Simulation summary

crystal, space group, system, theory, result, experiment
Mo3N2, #166, -, HISS, computed bandgap energy E_g from HISS 0.00 eV, -
caesium trivanadate, #11, -, r²SCAN+rVV10, V/N 14.2 Å^3/atom, -
GaLiK2F6, #225, -, HSE06, computed VBM–CBM gap 9.03 eV, -
Ga2Fe3Mn, #15, -, r2SCAN, ΔE_f -0.09 eV per atom, -
Ca2YW2O8(AsO4), I41/a, (001) surface, r²SCAN+rVV10, surface energy per unit area 0.71 J/m^2, -
Zr2Hf(11-22) surface, #191, -, r2SCAN, WF 3.70 eV, -
hexagonal zinc(II) sulfide, -, -, r²SCAN+rVV10, crystallographic density D_x 4.18 g/cm3; formation energy ΔE_cp relative to the most competing phases -568 meV atom⁻¹; atomization energy per atom 3.35 eV per atom, "density 4.09 g/cm³ (wurtzite 2H, X-ray density); ZnS (phase not stated): cohesive energy 615.51 kJ/mol (standard enthalpy of atomisation at 298 K)"
CrO(PO4), Pnma, (001) surface, r²SCAN+rVV10, surface energy per unit area 0.80 J/m^2, -
C54 titanium digermanide, -, -, r2SCAN, electrical resistivity due to phonon scattering at 300 K in the direction of highest conductivity (r²SCAN plus any spin-orbit coupling correction) 12.95 μΩ cm, -
MgTi2O2(PO4)2, P21/c, -, "r²SCAN0, of the electrons alone, at long wavelengths", optical anisotropy Δn 0.135; n 1.791, -
GaInN2, #122, -, r²SCANh, computed minimum vertical gap between the valence and conduction bands 1.43 eV; computed band gap including spin-orbit coupling 1.43 eV; crystallographic density D_x 6.68 g/cm3; formation energy ΔE_cp relative to the most competing phases 35 meV atom⁻¹, "In0.5Ga0.5N (alloy, wurtzite, P63mc): band gap 1.75 eV (film, 295 K, optical absorption)"
huntite-type terbium gallium borate, -, -, r2SCAN, incompressibility 197 GPa, -
Pa2Os, I4/mcm, -, r²SCAN+rVV10, incompressibility 153 GPa, -
NiV4P6O24, #2, -, r²SCAN+U, incompressibility 110 GPa, -
La3As2Cl, #71, -, r2SCAN, net spin moment 0.00 μB per atom, -
Sr2AsCl(10-14) surface, #166, -, r²SCAN+rVV10, surface energy per unit area 0.51 J/m^2, -
disodium metasilicate, #36, -, r2SCAN, "lattice thermal conductivity along the a axis at 300 K from the Boltzmann transport equation with r2SCAN 4.62 W/mK; κ_L along b at 300 K (r2SCAN, phonon BTE) 4.91 W/mK; κ_ph ∥ c (300 K, BTE, r2SCAN) 7.49 W/mK; Λ_50 at 300 K (phonon BTE, r2SCAN) 22.8 nm; r2SCAN-BTE orientationally averaged lattice thermal conductivity at 300 K in the isotopically pure limit 5.69 W/mK; four-phonon contribution to the total scattering rate of heat-carrying phonons at 300 K (BTE, r2SCAN) 10.4 %", -
In2HgCu2S5, #8, -, HSE06, computed minimum vertical gap between the valence and conduction bands 0.75 eV; computed band gap including spin-orbit coupling 0.74 eV, -
GaZr4C3(10-12) surface, #194, -, r2SCAN, surface energy per unit area 2.26 J/m^2, -
MnTa2B2, #127, -, r²SCAN+rVV10, incompressibility 265 GPa, -
Pd3SrP2(11-2) surface, #12, -, r2SCAN, WF 3.76 eV, -
YPdAl, Pnma, -, r2SCAN, transport spin polarization (negative if minority spins dominate) 0.00 %; smallest principal plasma frequency 2.77 eV; largest plasma energy ħω_p along any direction 3.93 eV; resistivity–MFP product 19.8 10⁻¹⁶ Ω m²; minimum ρλ over the transport axes 16.7 10⁻¹⁶ Ω m²; highest ρλ among the transport axes 26.2 10⁻¹⁶ Ω m², -
wurtzite zinc(II) selenide, #186, -, r²SCAN+rVV10, incompressibility 68 GPa, "ZnSe (zincblende, F-43m): bulk modulus 64.7 GPa (low-temperature limit)"
AgTmO2, #166, -, Boltzmann equation in r²SCAN, "Wigner coherence term as a fraction of the total lattice thermal conductivity at 300 K (r2SCAN, Boltzmann transport) 0.72 %; κ_L,max/κ_L,min at 300 K (r2SCAN, BTE) 1.19; lattice thermal conductivity along the least conductive direction at 300 K (BTE, r2SCAN) 12.53 W/mK; average phonon linewidth-to-frequency ratio at 300 K from the Boltzmann transport equation with r2SCAN 2.11 %; lattice thermal conductivity (κ_xx + κ_yy + κ_zz)/3 at 300 K in r2SCAN 13.3 W/mK", -